DFT results

compound, symmetry, system, functional, remark, result, expt.
ScNi2Al10, Cmcm, -, PBE, -, net magnetic moment μ 0.00 μB/atom, -
Li4TaCo3O8, R-3m, -1.5% uniaxial strain along [0001], PBEsol, -, mean atomic volume 8.9 A^3/atom, -
Na2SeCl3I3, R3m, 2 GPa, PBEsol, -, calculated lowest direct bandgap 0.808 eV, -
GaB2N2Sb, P3m1, -, r2SCAN+rVV10, -, density of electronic states g(E) within roughly 0.2 eV on either side of the Fermi level 0.153 states/eV per atom, -
hexagonal YFeO3, P63/mmc, (0001) plane strained biaxially by +1.5%, LDA, not the ground state, net magnetic moment μ 0.65 μB/atom, -
LiF, F-43m, -, PBE, -, direction-averaged optical dielectric constant 1.844; mean long-wavelength refractive index 1.358; birefringence Δn (n_e − n_o) 0.000, "LiF (Fm-3m): electronic permittivity = 1.93 (290 K), refractive index = 1.39 (average index)"
ScBiAl2O6, P-3m1, -, PBEsol, -, enthalpy of formation -2.67 eV atom⁻¹, -
Tl6TeO6, R-3, +0.75% axial strain in the [1-100] direction, PBE, -, lattice parameter c 11.18 Å; density 7.866 g/cc; mean distance to the closest neighbouring atom 2.177 Å; min. O–1NN distance 1.975 Å; first-shell O bond distance (max.) 1.977 Å; strain averaged over the two transverse directions -0.314 %, -
ScBN2, R3m, -, r2SCAN, -, density 3.478 g/cc; mean distance to the closest neighbouring atom 1.701 Å; a 3.008 Å; lattice parameter c 15.31 Å; avg. NN distance at the Sc site (4 neighbors) 2.016 Å, -
GaCl3, -, two-dimensional crystal, HSE06, -, calculated E_gap 5.34 eV, -
Ta5VN6, P-6, +0.5% axial strain in the [1-100] direction, r2SCAN, -, density of electronic states g(E) within roughly 0.4 eV on either side of the Fermi level 0.155 states/eV per atom; total energy per atom referenced to zero strain 0.337 meV atom⁻¹; stress along the uniaxial loading direction (positive for tension) 2.190 GPa, -
Sc2AlN3, P-3m1, +3% axial strain in the [1-100] direction, rSCAN, -, total energy per atom referenced to zero strain 10.03 meV atom⁻¹; stress along the uniaxial loading direction (positive for tension) 10.24 GPa, -
WMoP2I2, P-6m2, 6 GPa, PBE+D3(BJ), -, a 3.253 Å; lattice parameter c 11.96 Å; density 9.020 g/cc; mean distance to the closest neighbouring atom 2.588 Å; min. Mo–1NN distance 2.410 Å; first-shell Mo bond distance (max.) 2.410 Å, -
SbVC2, R3m, -, HSE03, -, calculated lowest direct bandgap 1.011 eV, -
bcc Ni, -, -, EAM (force field), -, structural energy difference ΔE relative to the fcc phase 48.17 meV atom⁻¹, -
Mn4N, Pm-3m, -, PBE, doubtful, net magnetic moment μ 0.32 μB/atom, saturation moment per atom = 0.2 μB (0 K)
AuCuGa2O4, P-6m2, 3 GPa, r2SCAN, -, calculated lowest direct bandgap 1.887 eV, -
Ba2CoMoO6, Fm-3m, +1% biaxial strain in the (001) plane, PBEsol, -, mean atomic volume 12.9 A^3/atom, unstrained Ba2CoMoO6 (Fm-3m): volume = 13.22 Å³/atom (diffraction)
Ge2SSe3, -, "sheet, on the lattice of Sn2SSe3", PBE, -, electron affinity 6.00 eV, -
Ta2WCN2, Amm2, (100) plane strained biaxially by +0.8%, PBE, -, density of electronic states g(E) within roughly 0.2 eV on either side of the Fermi level 0.057 states/eV per atom; total energy per atom referenced to zero strain 3.394 meV atom⁻¹; direction-averaged in-plane stress σ_ip (positive for tension) 6.204 GPa, -
ordered IrGe0.25Si0.75, R3, -, PBE, -, density 13.82 g/cc; mean distance to the closest neighbouring atom 2.495 Å; a 6.778 Å; lattice parameter c 8.388 Å; avg. NN distance at the Ir site (13 neighbors) 2.771 Å, -
InScN2, P3m1, -, PBEsol, -, static dielectric constant ε_0 13.0, -
InS, I4/mcm, -, AM05, -, calculated E_gap 0.00 eV, "InS (Pnnm): band gap = 1.9 eV (single crystal, 300 K, optical measurements)"
ordered Mg0.5Zn0.5O, P-4m2, (110) plane strained biaxially by -0.8%, rigid-ion Morse (force field), -, mean atomic volume 11.8 A^3/atom, -